Simulation summary

crystal & space group & case & theory & calculated band gap [eV] & measured \\
\hline
SrPb2Te3 & P-3m1 & (11-20) surface, 6.9 Å film & r²SCAN+rVV10 & 0.63 & - \\
CoTe2 & C2/m & - & HSE12s & 0.00 & CoTe2 (Pnnm): band gap = 0 eV (a metal, no gap) \\
ScHf$_5$C$_6$ & - & film, in (010) orientation,, approx. thickness: 10 Å, orientation: {110} (parent cubic basis), substitution: Ti for outermost Hf & r²SCAN & 0.00 & - \\
Ca$_2$Ni$_2$Zn(1 0 0) & Immm & thickness t = 4.1 Å & HSE03 & 0.00 & - \\
V$_2$CuGa(0 1 0) & P2$_1$/m & thickness t = 7.8 Å & HISS & 0.00 & - \\
VRu$_3$(10-10) & P6$_3$/mmc & thickness t = 4.7 Å & HISS & 0.00 & - \\
K$_2$RbH$_2$F & I4/mmm, No. 139 & - & HSE & 4.88 & - \\
WRhPt & Imm2 & - & HSE & 0.00 & - \\
Sc$_4$PTeS$_2$ & Imma & - & GGA-PBEsol & 0.00 & - \\
RuCu & P-6m2 & (11-20) surface, 7.8 Å film & GGA-PBEsol & 0.00 & - \\
YWN$_2$(0 0 1) & Pnma & thickness t = 5.2 Å & HSE & 0.00 & - \\
LaCu$_2$(1 1 0) & I4$_1$/amd & thickness t = 12.7 Å & HSE & 0.00 & - \\